IrLaO6Sr2 (space group R-3); GGA-PBE; net moment: 0.20 μB/atom
BInN2 (space group C2/m); vdW-DF-cx (remark: doubtful: it includes the strain energy of another functional's geometry); energy of formation: -0.22 eV/atom
AlVSe4 (space group I-4), +1.2% biaxial strain in the (001) plane; PET-OMAD-S+D3(BJ) (machine-learned potential); energy relative to the unstrained cell: 0.748 meV/atom; mean in-plane stress, positive in tension: 0.413 GPa
Al2Cd2InO8Sc (space group Pm); r2SCAN meta-GGA; volume: 12.0 Å³/atom
Hg7SSe6 (space group Imm2); GGA-PBEsol; density: 7.951 g/cm³; mean distance to the nearest neighbour: 2.625 Å; lattice constant a: 4.325 Å; lattice constant b: 30.25 Å; lattice constant c: 6.098 Å; mean distance from the Hg site to its 4 nearest neighbours: 2.646 Å
TiSO5 (space group Pnma); PBEsol0; calculated smallest direct gap: 4.358 eV
fcc Ti; revPBE; bulk modulus: 109 GPa; vs experimental value: Ti (P63/mmc): bulk modulus = 107.7 GPa (293 K)
In2SSe, sheet; RPBE; calculated smallest direct gap: 1.468 eV
MoSeO4 (space group P2/m), at 7.5 GPa; GGA-PBEsol; density of states within about 0.4 eV of the Fermi level: 0.407 states/eV per atom
Al2LaO6Y (space group Imm2); GGA-PBE (remark: doubtful); hole mass (harmonic mean over directions): 1.049 m_e
CuO (space group P42/mmc), +2.4% uniaxial deformation along [001], cell otherwise fixed; GGA-PBE; density of states within about 0.2 eV of the Fermi level: 0.567 states/eV per atom; mean Fermi velocity: 2.922 10⁵ m/s; energy relative to the unstrained cell: 6.033 meV/atom; uniaxial stress, positive in tension: 7.412 GPa
rhombohedral BaO3Ti, ε_biax = -1.5% in the (0001) plane; MACE-MPA-0 (machine-learned potential); volume: 13.1 Å³/atom; vs experimental value: unstrained BaO3Ti (R3m): volume = 12.83 Å³/atom (diffraction)
Te5Tl2 (space group I4/m); GGA-PBEsol (remark: without LO-TO splitting); top optical phonon: 151 cm-1
Fe2RhCo (space group P4/mmm), +2.25% shear strain between [100] and [001]; GGA-PBEsol; net moment: 2.14 μB/atom
GeHfO4 (space group Cmmm), shear strain of +3.6% between the [001] and [100] directions; MACE-MPA-0+D3(BJ) (machine-learned potential); lowest optical phonon at the zone centre (negative if imaginary): 120.7 cm⁻¹
hexagonal La2O3 (space group P-3m1), -0.8% biaxial strain in the (0001) plane; GGA-PBEsol; energy relative to the unstrained cell: 1.615 meV/atom; mean in-plane stress, positive in tension: -1.950 GPa